DFT results

[DFT (r2SCAN)] YAlO3 (yttrium monoaluminate) (No. 167), (11-20) facet, 5.3 Å film: electron affinity χ = 1.93 eV
[rev-vdW-DF2] diamond cubic elemental silicon(110), 9.7 Å film, hydrogen-capped: electron affinity χ = 3.56 eV
[DFT-PBE] α-PbO2-type germanium(IV) oxide(001), 7.2 Å film: electron affinity χ = 5.58 eV
[DFT (LDA)] thallium monofluoride-II, 2D slab, 1 layer: electron affinity χ = 2.56 eV
[PBEsol+D3(BJ)] InAlO3(010) (No. 9), 12.3 Å film: electron affinity χ = 4.52 eV
[DFT-PBE] ordered AlP0.6As0.4(100) (No. 44), 7.9 Å film: electron affinity χ = 4.29 eV
[HSE06@PBE] Cs2FI (R-3m), (11-20) surface, 4.8 Å film: electron affinity χ = 1.35 eV
[DFT (LDA)] Si2N2O (disilicon dinitride oxide), (110)-oriented film, about 14 Å thick, with P for the outermost N: electron affinity χ = 4.11 eV
[DFT-PBE] ordered Mg0.5Zn0.5F2(100) (No. 113), 4.7 Å film: electron affinity χ = 4.12 eV
[r²SCAN+rVV10] tungstenite (tungsten(IV) sulfide) (No. 194), 2D slab, 2 layers: electron affinity χ = 3.97 eV; vs measured: WS2 (R3m): electron affinity = 3.62 eV (film, 1 layer, inverse photoemission with UPS)
[DFT (r2SCAN)] ordered Ge0.5Si0.5O2(010) (No. 14), 8.7 Å film: electron affinity χ = 5.38 eV
[DFT (LDA)] In2AlSb3(11-20) (No. 156), 6.8 Å film: electron affinity χ = 4.57 eV
[DFT-PBEsol] TaNbO5(010) (No. 8), 3.9 Å film: electron affinity χ = 3.94 eV
[HSE06@PBE] RbGaF4 (I-4m2), (100) surface, 3.7 Å film: electron affinity χ = 2.66 eV
[DFT (r2SCAN)] ordered W0.5Mo0.5O3 (No. 38), 2D slab, 1 layer (remark: doubtful): electron affinity χ = 8.04 eV
[vdW-DF] ilmenite-type ZnGeO3 (R-3), (11-20) surface, 10.0 Å film (remark: doubtful: the cells may differ in a second way, such as a distortion that only some of them made, so their differences needn't come from the stated change): electron affinity χ = 5.26 eV
[PBE0@PBE] PbSnO2 (No. 129), 2D slab, 3 layers (remark: doubtful): electron affinity χ = 2.01 eV
[DFT (LDA)] SnGe2(11-20) (No. 164), 8.6 Å film, hydrogen-capped: electron affinity χ = 3.67 eV
[DFT (r2SCAN)] YSc4N5 (I4/m), (001) surface, 6.8 Å film: electron affinity χ = 2.87 eV
[r²SCAN+rVV10] Sb2SeTe2 (No. 160), 2D slab, 2 layers (remark: doubtful): electron affinity χ = 5.05 eV
[hybrid DFT (HSE06)] CoIrCl6, Mo substituting for Ir in a sheet, 1 in 4: electron affinity χ = 5.22 eV
[HSE06@PBE] MoTe4Br, sheet: electron affinity χ = 3.81 eV
[DFT (LDA)] HfZrO3Te (No. 25), 2D slab, 2 layers (remark: doubtful): electron affinity χ = 4.26 eV
[PBE0@PBE] BN (F-43m), (110) surface, 3.8 Å film: electron affinity χ = 4.90 eV; vs measured: BN (cubic, F-43m): electron affinity = -0.3 eV